KNaMg2As2 (potassium sodium magnesium arsenide) (space group P4mm), ε_biax = +1.5% in the (100) plane by HSE03 => calculated VBM–CBM gap 1.40 eV
Au-In-Sn compound Au2In6Sn (space group P-3m1), ε_biax = +1.2% in the (0001) plane by DFT (PBEsol) => calculated VBM–CBM gap 0.00 eV
WSSe (space group P-3m1), -0.75% uniaxial deformation along [11-20] by GW (G₀W₀@PBE) => calculated VBM–CBM gap 1.13 eV; vs measured: WSSe (P3m1): optical gap = 1.89 eV (film, 1 layer, 4 K, reflectance contrast and photoluminescence)
Ag-Cu-Sn compound Ag3Cu3Sn2 (space group Pmm2), at a pressure of 5 GPa by DFT (PBEsol) => d_max from Ag to its first coordination shell 2.959 Å, (V − V_0)/V_0 -3.962 %
Sn2ZrTiO6 (space group R3m) by MACE-MPA-0 (machine-learned potential) => frequency of the lowest Γ-point optical mode (negative values denote imaginary frequencies) 42.26 cm^-1
rock-salt YBi (space group Fm-3m) by DFT (PBE) => density 7.813 g/cc, mean nearest-neighbor separation 3.163 Å, a-axis length 6.327 Å, avg. NN distance at the Bi site (6 neighbors) 3.163 Å; vs measured: a = 6.256 Å (NaCl type)
Ru4PdNi3Si4 (ruthenium palladium nickel silicide) (space group Pm), +1% uniaxial deformation along [010], cell otherwise fixed by PET-OMat-S (machine-learned potential) => elastic strain energy 1.305 meV per atom, applied uniaxial stress (σ > 0 for tension) 3.304 GPa
strontiofluorite (SrF2), ε_biax = +1% in the (110) plane by GW (G₀W₀@PBE) => calculated E_g (direct) 10.26 eV
barringerite (Fe2P), spin polarisation off by vdW-DF-C09 => density of states within about 0.2 eV of the Fermi energy 1.508 states/eV per atom
O3-type NaRuO2, -1.5% uniaxial deformation along [0001] by RPBE => calculated VBM–CBM gap 0.00 eV
W2SSeTe2 (space group P3m1) by GLLB-SC => hole effective mass (harmonic mean over directions) 0.868 mₑ
K2B4MnO9 (space group C2) by PBE+U => E_f -2.52 eV per atom
ZrSiO4 (space group I4_1/a), same cell size and shape as ZrGeO4 by DFT-LDA => electron effective mass m* 3.92 mₑ
Al3P2As (space group P-3m1), ε_biax = +1% in the (0001) plane by DFT (r2SCAN) => a-axis length 3.634 Å, lattice parameter c 8.896 Å, density 3.555 g/cc, mean nearest-neighbor separation 2.545 Å, smallest first-neighbour distance of aluminum 2.520 Å, d_max from Al to its first coordination shell 2.638 Å
CrNbF6 (chromium niobium fluoride) (space group I4/mmm), ε_biax = +4.5% in the (001) plane by DFT (PBE) => mean atomic volume 18.8 Å³/atom; vs measured: unstrained CrNbF6 (I4/mmm): volume = 16.22 Å³/atom (293 K, diffraction)
Sn3CuO4 (tin copper oxide) (space group P4mm) by DFT-LDA => density of states within about 0.2 eV of the Fermi energy 0.224 states/eV per atom
KYS2 (potassium yttrium sulfide) (space group R-3m), ε_biax = +3% in the (0001) plane by DFT (PBE) => relative change in the (0001) interplanar spacing -1.867 %
Sr2H3I (space group P-3m1), -2% uniaxial deformation along [1-100] by DFT (PBE) => hole effective mass (harmonic mean over directions) 0.331 mₑ, elastic strain energy 1.312 meV per atom, applied uniaxial stress (σ > 0 for tension) -1.013 GPa
Ga2SeS, 2D sheet, uniaxially strained by +2% along a shortest lattice vector, transverse dimensions unchanged by revTPSS (remark: doubtful) => IP 5.96 eV
Na2FeO4 (sodium iron oxide) (space group Cmcm) by DFT (PBEsol) => total magnetic moment per atom 0.29 μB per atom
BiInN2 (bismuth indium nitride) (space group R-3m) by DFT (PBE) => frequency of the lowest Γ-point optical mode (negative values denote imaginary frequencies) -27.26 cm^-1
Cu3MnFe2O6 (copper manganese iron oxide) (space group P-1) by DFT (r2SCAN) => total magnetic moment per atom 0.00 μB per atom
VAl3O6 (vanadium aluminum oxide) (space group R3), ε_biax = -1% in the (0001) plane by PET-OMat-S+D3(BJ) (machine-learned potential) => mean atomic volume 9.0 Å³/atom
Hf-V compound Hf7V (space group P-6m2) by PET-OMat-S (machine-learned potential) => E_f 0.10 eV per atom
TaNb3N4 (tantalum niobium nitride) (space group P-6m2), ε_biax = +0.5% in the (10-10) plane by DFT (PBEsol) => density of states within about 0.2 eV of the Fermi energy 0.194 states/eV per atom, elastic strain energy 1.108 meV per atom, ⟨σ_∥⟩ (tension positive) 3.440 GPa
RbKH2 (rubidium potassium hydride) (space group P4/mmm) by PBE+SOC => calculated VBM–CBM gap 2.82 eV
Ni-Cu-Sn compound Ni3Cu3Sn2 (space group Pmm2), (100) biaxial strain, ε_∥ = +3%, ε_⊥ = 0 by vdW-DF => density of states within about 0.2 eV of the Fermi energy 0.571 states/eV per atom
YSeH (space group P-6m2), +1.2% uniaxial strain along [11-20] by GW (G₀W₀@PBE) => calculated VBM–CBM gap 2.32 eV
NaCl-type CuO by CHGNet 0.3.0 (machine-learned potential) => frequency of the highest optical mode at Γ in the computed cell 430.0 cm^-1
D03 Cu3Al, same cell size and shape as Ni3Al by DFT (PBE) => density of states within about 0.2 eV of the Fermi energy 0.257 states/eV per atom, Fermi-surface average of v_F 11.92 10⁵ m/s
Sb4Se3S3, sheet by DFT (PBE) (remark: doubtful) => E_vac − E_CBM 3.81 eV
Mo-Fe-Cu-Zn compound MoFeCuZn (space group P4mm) by PET-OMat-S (machine-learned potential) => G_VRH 58.31 GPa, Young's modulus (Voigt–Reuss–Hill average) 155.5 GPa, C11 259.5 GPa, C12 82.78 GPa, C13 132.6 GPa, C33 189.2 GPa